Calculated properties

Q: What does PBE+U give for BaGdAuAl3 (Fddd)?
A: The magnetization M is 0.00 μB per atom.

Task: estimate the PET-OMAD-S (machine-learned potential) result for ordered Cs0.5Li1.5S (P-3m1).
Answer: c44 5.69 GPa, isotropic Poisson ratio (VRH) 0.313, polycrystalline P-wave velocity 2.667 km s⁻¹, speed of sound (shear waves, polycrystal) 1.391 km s⁻¹ and Debye temperature (elastic) 147.3 K

Task: estimate the MACE-MPA-0 (machine-learned potential) result for Ge4HfSnO8 (P2/m) (remark: doubtful: it relaxed to a cell whose proportions differ from the given one's by over 8%).
Answer: polycrystalline shear modulus in the Voigt-Reuss-Hill approximation 21.29 GPa, E_Hill 56.84 GPa, isotropic Poisson ratio (VRH) 0.335, polycrystalline P-wave velocity 3.968 km s⁻¹, speed of sound (shear waves, polycrystal) 1.978 km s⁻¹ and Debye temperature (elastic) 264.4 K

Q: What does PBE give for Pt2Al3 (P-3m1)?
A: The electronic density of states near the Fermi level (within about 0.2 eV) is 0.174 states/eV per atom.

Q: What does PBE+D3(BJ) give for VReS4 (P-6m2)?
A: The a-axis length is 3.133 Å, the c-axis lattice parameter is 11.42 Å, the volumetric mass density is 6.251 g cm⁻³, the average nearest-neighbor distance is 2.362 Å, the shortest Re–X distance (X in the first shell) is 2.394 Å and the maximum first-shell bond length around rhenium is 2.394 Å.

Task: estimate the PBE result for Zn3S2Se (P3m1).
Answer: electron effective mass 0.14 m_0

Q: What does LDA give for a two-dimensional (2D) nanosheet of titanium(IV) oxide (TiO2)?
A: The enthalpy of formation is -3.20 eV per atom.

Q: What does WC give for a two-dimensional (2D) nanosheet of MgSn5O6?
A: The calculated E_g^dir is 2.850 eV.

Task: estimate the GW (G0W0 from PBE) result for tetragonal barium dioxide.
Answer: calculated E_g^dir 3.981 eV

Task: estimate the PBE result for HfSiGe2 (R3m).
Answer: cell volume per atom 25.3 Å³/atom

Task: estimate the PBE result for Li2SrFe2 (P63/mmc).
Answer: a-axis length 9.587 Å and c-axis lattice parameter 7.229 Å

Q: What does PBEsol give for lithium metaniobate (LiNbO3) (C2/m) (+1% strain along the [010] axis, no transverse cell relaxation)?
A: The calculated electronic band gap is 3.61 eV.
In experiments on unstrained LiNbO3 (R3c), the optical gap is 3.8 eV (optical absorption).

Q: What does PBEsol give for CaCu5-type LaCo5 (P6/mmm)?
A: The cell volume per atom is 13.7 Å³/atom.
In experiments on it, the volume is 14.96 Å³/atom (diffraction).

Q: What does PBE give for Co3NiSi8 (R-3m) (uniaxial strain ε = -1% along [11-20])?
A: The c-axis lattice parameter is 37.34 Å, the volumetric mass density is 4.953 g cm⁻³, the average nearest-neighbor distance is 2.301 Å, the shortest Ni–X distance (X in the first shell) is 2.331 Å, the maximum first-shell bond length around nickel is 2.384 Å and the average Poisson strain is 0.329 %.

Q: What does PBEsol give for ScGaO3 (R3c)?
A: The calculated E_g^dir is 3.938 eV.

Q: What does HSE06 give for cubic tripotassium bismuthide (Fm-3m)?
A: The calculated electronic band gap is 0.74 eV.

Task: estimate the PBEsol result for Ta2SnPbS4 (P-6m2) (remark: doubtful).
Answer: electronic density of states near the Fermi level (within about 0.4 eV) 0.316 states/eV per atom

Task: estimate the PBEsol result for zirconium(III) nitride (ZrN) (Fm-3m) (external pressure of 10 GPa).
Answer: electronic density of states near the Fermi level (within about 0.2 eV) 0.313 states/eV per atom and ⟨v_F⟩ 10.69 10⁵ m/s

Q: What does LDA give for Ba2InVO6 (P4/mmm)?
A: The electronic density of states near the Fermi level (within about 0.2 eV) is 0.088 states/eV per atom.

Task: estimate the PBEsol result for a two-dimensional (2D) nanosheet of La2GeBr2 (both in-plane lattice constants changed by +1.6%).
Answer: calculated electronic band gap 0.48 eV

Task: estimate the PBE+D3(BJ) result for zinc hexafluorostannate (ZnSnF6) (Pm).
Answer: polycrystalline shear modulus in the Voigt-Reuss-Hill approximation 15.87 GPa, E_Hill 43.33 GPa, isotropic Poisson ratio (VRH) 0.365, polycrystalline P-wave velocity 4.013 km s⁻¹ and speed of sound (shear waves, polycrystal) 1.847 km s⁻¹

Q: What does PBE+U give for Ba2MnFeF8 (P21/m)?
A: The a-axis length is 8.105 Å, the unit-cell edge length b is 5.834 Å, the c-axis lattice parameter is 8.710 Å and the angle β between the conventional lattice vectors a and c is 105.5 deg.

Q: What does HSE06 give for a two-dimensional (2D) nanosheet of platinum disulphide (PtS2) (both in-plane lattice constants changed by +1%)?
A: The calculated E_g^dir is 2.695 eV.

Task: estimate the rev-vdW-DF2 result for Sn7ZnO8 (Cm).
Answer: cell volume per atom 17.1 Å³/atom

Task: estimate the PBE+D3(BJ) result for 2H-niobium(IV) sulfide (external pressure of 8 GPa).
Answer: a-axis length 3.228 Å, c-axis lattice parameter 11.19 Å, volumetric mass density 5.166 g cm⁻³, average nearest-neighbor distance 2.434 Å, shortest S–X distance (X in the first shell) 2.434 Å and maximum first-shell bond length around sulfur 2.434 Å
In experiments on NbS2 (P63/mmc) at ambient pressure, a = 3.33, c = 11.95 Å (X-ray diffraction). In experiments on NbS2 (hexagonal, P63/mmc) at ambient pressure, the density is 4.41 g/cm³.

Task: estimate the HSE06 result for ordered CuAlSe1.5Te0.5 (C2).
Answer: calculated E_g^dir 1.956 eV

Q: What does GW (G0W0 from PBE) give for wurtzite boron monophosphide (P63mc) (biaxial ε_∥ = +2%, (0001) plane)?
A: The calculated electronic band gap is 1.81 eV.
In experiments on unstrained BP (F-43m), the band gap is 2.0 eV (298 K).

Q: What does r²SCAN give for TaMnRhAl (F-43m) (remark: doubtful: it includes the strain energy of another functional's geometry)?
A: The enthalpy of formation is -0.54 eV per atom.

Q: What does r²SCAN give for hexagonal Ni2In?
A: The volumetric mass density is 9.412 g cm⁻³, the average nearest-neighbor distance is 2.508 Å, the a-axis length is 4.269 Å, the c-axis lattice parameter is 5.191 Å and the average distance from the In site to its 11 nearest neighbors is 2.664 Å.
In the lab, it shows a = 4.18, c = 5.15 Å (NiAs type, composition may deviate from nominal).

Q: What does SevenNet-l3i5+D3(BJ) (machine-learned potential) give for ordered CuIn0.5Ga0.5O2 (P-6m2)?
A: The polycrystalline shear modulus in the Voigt-Reuss-Hill approximation is 43.74 GPa, the E_Hill is 119.5 GPa, the c11 is 187.0 GPa, the c12 is 93.86 GPa, the c13 is 114.4 GPa and the c33 is 418.5 GPa.

Q: What does r²SCAN give for SrMn2V2O8 (R-3)?
A: The largest local spin magnetic moment μ_spin is 4.450 μB.

Q: What does PET-OMat-S (machine-learned potential) give for ordered Sn0.75Ge0.25O2 (Pmmm) ([001], [010] shear strain component = +0.75%)?
A: The E_strained − E_unstrained is 0.055 meV atom⁻¹ and the shear component of the stress tensor is 0.210 GPa.